SnIn2I4 (space group C2/m); hybrid DFT (HSE06); calculated minimum direct energy gap: 2.147 eV
Pb2S3 (space group P21/c); hybrid DFT (HSE06); calculated minimum direct energy gap: 0.664 eV
ordered Cs0.5K0.5SnAs (space group P3m1); hybrid DFT (HSE06); calculated minimum direct energy gap: 0.696 eV; harmonic mean of the directional hole effective masses: 0.309 m_0
YLu2TaO7 (space group Cmcm), +1.5% biaxial strain in the (001) plane; DFT (r2SCAN); calculated minimum direct energy gap: 3.723 eV
Ba2GeS3 (space group C2/c), constrained to the Sr2GeS3 lattice; hybrid DFT (HSE06); calculated minimum direct energy gap: 2.627 eV; 50th-percentile optical transition energy: 5.720 eV
ordered Ga0.25Al0.75P0.75As0.25 (space group P3m1); WC; calculated minimum direct energy gap: 1.450 eV
CuSrSF (space group P4/nmm), -3.6% axial strain along [001] at fixed cross-section; M08-SO; calculated minimum direct energy gap: 5.604 eV; 50th-percentile optical transition energy: 10.74 eV; vs measured: unstrained CuSrSF (P4/nmm): band gap = 3.1 eV
Pt4SnS10 (space group C2/m); mBJ; calculated minimum direct energy gap: 1.613 eV